| compound | symmetry | system | theory | remark | result | experimental value |
|---|---|---|---|---|---|---|
| SnBa4O6 | R-3c, no. 167 | - | DFT-HSE06 | - | largest principal value of the lattice thermal conductivity tensor at 300 K (HSE06, phonon BTE) 2.88 W/(m·K) | - |
| Cu2SiO3 | Cmc2_1, no. 36 | temperature: 300 | DFT-HSE06 | - | largest principal value of the lattice thermal conductivity tensor at 300 K (HSE06, phonon BTE) 4.83 W/(m·K); HSE06-BTE average κ_lat at 300 K with no isotope scattering 3.58 W/(m·K); HSE06-BTE ratio of four-phonon to total scattering for heat-conducting modes at T = 300 K 22.1 %; mean free path above which phonons carry half of the heat at 300 K (Boltzmann transport, HSE06) 6.1 nm; aa component of the lattice thermal conductivity tensor at 300 K (phonon Boltzmann equation, DFT-HSE06) 4.83 W/(m·K); lattice thermal conductivity κ_b at 300 K from HSE06 BTE calculations 2.57 W/(m·K) | - |
| chalcopyrite CdSiAs2 | I-42d | temperature: 300 | DFT-HSE06 | - | largest principal value of the lattice thermal conductivity tensor at 300 K (HSE06, phonon BTE) 8.71 W/(m·K); HSE06-BTE average κ_lat at 300 K with no isotope scattering 8.57 W/(m·K); HSE06-BTE ratio of four-phonon to total scattering for heat-conducting modes at T = 300 K 13.0 %; mean free path above which phonons carry half of the heat at 300 K (Boltzmann transport, HSE06) 270.7 nm; aa component of the lattice thermal conductivity tensor at 300 K (phonon Boltzmann equation, DFT-HSE06) 8.71 W/(m·K); lattice thermal conductivity κ_b at 300 K from HSE06 BTE calculations 8.71 W/(m·K) | - |
| Zn2Ti3O8 | P4332 | temperature: 300 | DFT-HSE06 | - | largest principal value of the lattice thermal conductivity tensor at 300 K (HSE06, phonon BTE) 9.13 W/(m·K); HSE06-BTE average κ_lat at 300 K with no isotope scattering 9.18 W/(m·K); HSE06-BTE ratio of four-phonon to total scattering for heat-conducting modes at T = 300 K 5.6 %; mean free path above which phonons carry half of the heat at 300 K (Boltzmann transport, HSE06) 157.3 nm; aa component of the lattice thermal conductivity tensor at 300 K (phonon Boltzmann equation, DFT-HSE06) 9.13 W/(m·K); lattice thermal conductivity κ_b at 300 K from HSE06 BTE calculations 9.13 W/(m·K) | - |
| AlGaTe3 | Cc, no. 9 | - | DFT-HSE06 | - | largest principal value of the lattice thermal conductivity tensor at 300 K (HSE06, phonon BTE) 4.70 W/(m·K) | - |
| AgNdO2 | R-3m, no. 166 | - | DFT-HSE06 | - | largest principal value of the lattice thermal conductivity tensor at 300 K (HSE06, phonon BTE) 18.42 W/(m·K) | - |
| In2GeTe | I-42d, no. 122 | temperature: 300 | DFT-HSE06 | k-mesh untested | largest principal value of the lattice thermal conductivity tensor at 300 K (HSE06, phonon BTE) 5.73 W/(m·K); HSE06-BTE average κ_lat at 300 K with no isotope scattering 5.58 W/(m·K); aa component of the lattice thermal conductivity tensor at 300 K (phonon Boltzmann equation, DFT-HSE06) 5.73 W/(m·K); lattice thermal conductivity κ_b at 300 K from HSE06 BTE calculations 5.73 W/(m·K); κ_L along c at 300 K (HSE06, phonon BTE) 5.07 W/(m·K) | - |
| digallium pentatelluride | I4/m, no. 87 | temperature: 300 | DFT-HSE06 | - | largest principal value of the lattice thermal conductivity tensor at 300 K (HSE06, phonon BTE) 3.20 W/(m·K); HSE06-BTE average κ_lat at 300 K with no isotope scattering 2.24 W/(m·K); HSE06-BTE ratio of four-phonon to total scattering for heat-conducting modes at T = 300 K 9.5 %; mean free path above which phonons carry half of the heat at 300 K (Boltzmann transport, HSE06) 35.1 nm; aa component of the lattice thermal conductivity tensor at 300 K (phonon Boltzmann equation, DFT-HSE06) 1.72 W/(m·K); lattice thermal conductivity κ_b at 300 K from HSE06 BTE calculations 1.72 W/(m·K) | - |
| In2AgSbTe2 | I-4m2, no. 119 | - | DFT-HSE06 | - | largest principal value of the lattice thermal conductivity tensor at 300 K (HSE06, phonon BTE) 3.59 W/(m·K) | - |
| Hf2MgO5 | Cmcm, no. 63 | - | DFT-HSE06 | - | largest principal value of the lattice thermal conductivity tensor at 300 K (HSE06, phonon BTE) 12.18 W/(m·K) | - |
| ZnMg3S4 | I-42m, no. 121 | temperature: 300 | DFT-HSE06 | - | largest principal value of the lattice thermal conductivity tensor at 300 K (HSE06, phonon BTE) 16.67 W/(m·K); HSE06-BTE average κ_lat at 300 K with no isotope scattering 17.05 W/(m·K); HSE06-BTE ratio of four-phonon to total scattering for heat-conducting modes at T = 300 K 8.8 %; mean free path above which phonons carry half of the heat at 300 K (Boltzmann transport, HSE06) 89.9 nm; aa component of the lattice thermal conductivity tensor at 300 K (phonon Boltzmann equation, DFT-HSE06) 16.67 W/(m·K); lattice thermal conductivity κ_b at 300 K from HSE06 BTE calculations 16.67 W/(m·K) | - |
| Ti2ZnMgO6 | R3, no. 146 | - | DFT-HSE06 | - | largest principal value of the lattice thermal conductivity tensor at 300 K (HSE06, phonon BTE) 6.24 W/(m·K) | - |
| Hf2CN4 | P-3m1, no. 164 | temperature: 300 | DFT-HSE06 | - | largest principal value of the lattice thermal conductivity tensor at 300 K (HSE06, phonon BTE) 3.31 W/(m·K); HSE06-BTE average κ_lat at 300 K with no isotope scattering 3.31 W/(m·K); HSE06-BTE ratio of four-phonon to total scattering for heat-conducting modes at T = 300 K 23.9 %; mean free path above which phonons carry half of the heat at 300 K (Boltzmann transport, HSE06) 7.5 nm; aa component of the lattice thermal conductivity tensor at 300 K (phonon Boltzmann equation, DFT-HSE06) 3.30 W/(m·K); lattice thermal conductivity κ_b at 300 K from HSE06 BTE calculations 3.30 W/(m·K) | - |
| As2Se3 | P21/c | temperature: 300 | HSE06+D3 | - | largest principal value of the lattice thermal conductivity tensor at 300 K (HSE06, phonon BTE) 3.53 W/(m·K); HSE06-BTE average κ_lat at 300 K with no isotope scattering 2.25 W/(m·K); HSE06-BTE ratio of four-phonon to total scattering for heat-conducting modes at T = 300 K 7.2 %; mean free path above which phonons carry half of the heat at 300 K (Boltzmann transport, HSE06) 18.8 nm; aa component of the lattice thermal conductivity tensor at 300 K (phonon Boltzmann equation, DFT-HSE06) 2.17 W/(m·K); lattice thermal conductivity κ_b at 300 K from HSE06 BTE calculations 0.95 W/(m·K) | As2Se3 (amorphous): thermal conductivity = 0.205 W/(m K) |
| SrSb | P-62m, no. 189 | temperature: 300 | DFT-HSE06 | k-mesh untested | largest principal value of the lattice thermal conductivity tensor at 300 K (HSE06, phonon BTE) 2.68 W/(m·K); HSE06-BTE average κ_lat at 300 K with no isotope scattering 2.61 W/(m·K); aa component of the lattice thermal conductivity tensor at 300 K (phonon Boltzmann equation, DFT-HSE06) 2.57 W/(m·K); lattice thermal conductivity κ_b at 300 K from HSE06 BTE calculations 2.57 W/(m·K); κ_L along c at 300 K (HSE06, phonon BTE) 2.68 W/(m·K) | - |
| BaCaMgBi2 | Cmc21 | temperature: 300 | DFT-HSE06 | - | largest principal value of the lattice thermal conductivity tensor at 300 K (HSE06, phonon BTE) 2.14 W/(m·K); HSE06-BTE average κ_lat at 300 K with no isotope scattering 1.62 W/(m·K); HSE06-BTE ratio of four-phonon to total scattering for heat-conducting modes at T = 300 K 11.6 %; mean free path above which phonons carry half of the heat at 300 K (Boltzmann transport, HSE06) 23.3 nm; aa component of the lattice thermal conductivity tensor at 300 K (phonon Boltzmann equation, DFT-HSE06) 2.14 W/(m·K); lattice thermal conductivity κ_b at 300 K from HSE06 BTE calculations 1.51 W/(m·K) | - |
| scheelite SrWO4 | I41/a | temperature: 300 | DFT-HSE06 | - | largest principal value of the lattice thermal conductivity tensor at 300 K (HSE06, phonon BTE) 2.60 W/(m·K); HSE06-BTE average κ_lat at 300 K with no isotope scattering 2.58 W/(m·K); HSE06-BTE ratio of four-phonon to total scattering for heat-conducting modes at T = 300 K 7.3 %; mean free path above which phonons carry half of the heat at 300 K (Boltzmann transport, HSE06) 14.8 nm; aa component of the lattice thermal conductivity tensor at 300 K (phonon Boltzmann equation, DFT-HSE06) 2.60 W/(m·K); lattice thermal conductivity κ_b at 300 K from HSE06 BTE calculations 2.60 W/(m·K) | thermal conductivity = 3.133 W/(m K) (in the basal plane, 303.15 K, laser flash diffusivity with DSC specific heat) |
| Sn3Sr2O8 | P6_3mc, no. 186 | - | DFT-HSE06 | - | largest principal value of the lattice thermal conductivity tensor at 300 K (HSE06, phonon BTE) 5.95 W/(m·K) | - |
| Cd2Si2AsP3 | C2 | - | DFT-HSE06 | - | largest principal value of the lattice thermal conductivity tensor at 300 K (HSE06, phonon BTE) 11.25 W/(m·K) | - |
| GeSi7 | P-43m | - | DFT-HSE06 | - | largest principal value of the lattice thermal conductivity tensor at 300 K (HSE06, phonon BTE) 70.88 W/(m·K) | - |
| MgSnB2O6 | R-3, no. 148 | temperature: 300, grain: 1000 | DFT-HSE06 | - | largest principal value of the lattice thermal conductivity tensor at 300 K (HSE06, phonon BTE) 15.92 W/(m·K); HSE06-BTE average κ_lat at 300 K with no isotope scattering 14.83 W/(m·K); HSE06-BTE ratio of four-phonon to total scattering for heat-conducting modes at T = 300 K 3.3 %; mean free path above which phonons carry half of the heat at 300 K (Boltzmann transport, HSE06) 51.5 nm; aa component of the lattice thermal conductivity tensor at 300 K (phonon Boltzmann equation, DFT-HSE06) 15.92 W/(m·K); lattice thermal conductivity κ_b at 300 K from HSE06 BTE calculations 15.92 W/(m·K) | - |